DFT results

When HfTi3Zn4 (I4/mmm) is calculated with PBEsol+SOC (remark: doubtful: it includes the strain energy of another functional's geometry), the formation energy referenced to the P4/mmm phases of TiZn and HfZn is 18.13 meV/atom. When monoclinic BaAs3 (C2/m) (+1.6% biaxial strain parallel to (001)) is calculated with HSE06, the E_strained − E_unstrained is 3.481 meV/atom and the avg. in-plane stress (+ = tension) is 1.237 GPa. We ran PET-OMat-S (machine-learned potential) on tetragonal CuLaSc2 (P4mm) and found that its volume is 24.3 Å3/atom. We ran CAM-B3LYP+SOC on BaCa3Te4 (P4/mmm) and found that its volume is 36.3 Å3/atom. When Y4Au3Li (P4/mmm) (-1.2% biaxial strain in the (001) plane) is calculated with PBEsol, the volume is 22.7 Å3/atom. When La2PtSi3 (Imm2) is calculated with PET-OMAD-S (machine-learned potential) (remark: without LO-TO splitting), the highest phonon wavenumber at q = 0 (without LO–TO splitting) is 411 cm⁻¹. When monoclinic MgCu2SiSe2Te2 (C2) is calculated with HSE06, the volume is 25.0 Å3/atom. We ran HSE06 on orthorhombic Ga2Zr (Cmcm) and found that its lowest Γ-point phonon frequency excluding acoustic modes (imaginary reported as negative) is 68.22 cm⁻¹. We ran PET-OMAD-S (machine-learned potential) on orthorhombic HgCd3SSeTe2 (Amm2) and found that its volume is 30.3 Å3/atom. When tetragonal Ir3Nb2Mg (P4/mmm) is calculated with BEEF-vdW, the formation energy per atom is -0.51 eV/atom. When orthorhombic VMgCa2O4 (Cmmm) is calculated with PBEsol (remark: not the ground state), the formation energy per atom is -2.48 eV/atom. We ran r2SCAN on trigonal Al6As5Sb (P3m1) (-1.5% biaxial strain parallel to (0001)) and found that its volume is 23.4 Å3/atom. We ran r2SCAN on trigonal Ir9TiHf2 (P-3m1) and found that its volume is 15.0 Å3/atom. When chalcopyrite-type CuPN2 (-2.4% biaxial strain parallel to (110)) is calculated with LDA, the E_strained − E_unstrained is 16.00 meV/atom and the avg. in-plane stress (+ = tension) is -11.73 GPa. When monoclinic SnCdCu2SSe3 (Cm) is calculated with HSE06, the volume is 24.0 Å3/atom. We ran r2SCAN on orthorhombic Ga5P4Sb (Imm2) (-0.5% biaxial strain parallel to (100)) and found that its E_strained − E_unstrained is 0.593 meV/atom and its avg. in-plane stress (+ = tension) is -0.889 GPa. When GaAl3PAs3 (Cm) is calculated with r2SCAN, the average nearest-neighbor distance at the 4-coordinate As site is 2.450 Å. We ran r2SCAN on tetragonal GaRhSr (P4/nmm) (+1.5% (001) biaxial strain, out-of-plane dimension fixed) and found that its DOS within ~0.2 eV of EF is 0.217 states/eV per atom, its E_strained − E_unstrained is 4.884 meV/atom and its avg. in-plane stress (+ = tension) is 2.151 GPa. In the lab, CdSiAs2 (I-42d) shows a band gap of 1.6 eV. When chalcopyrite CdSiAs2 (I-42d) is calculated with SCAN, the computed Eg is 0.97 eV. When trigonal calcium nitride (Ca3N2) (P-3m1) (+1.2% biaxial strain parallel to (10-10)) is calculated with PBEsol, the lowest Γ-point phonon frequency excluding acoustic modes (imaginary reported as negative) is 113.4 cm⁻¹. When trigonal ScNaS2 (P-3m1) is calculated with PBEsol, the bulk elastic modulus is 55 GPa. When tetragonal SnGa4Sb2Se (I-42m) is calculated with TASK, the electron effective mass is 0.04 m_0. We ran LDA on trigonal ZrNbS3Te (P3m1) and found that its DOS within ~0.2 eV of EF is 0.571 states/eV per atom. We ran DD-RSH-CAM on tetragonal CdMg3O4 (P4/mmm) and found that its computed Eg is 4.24 eV.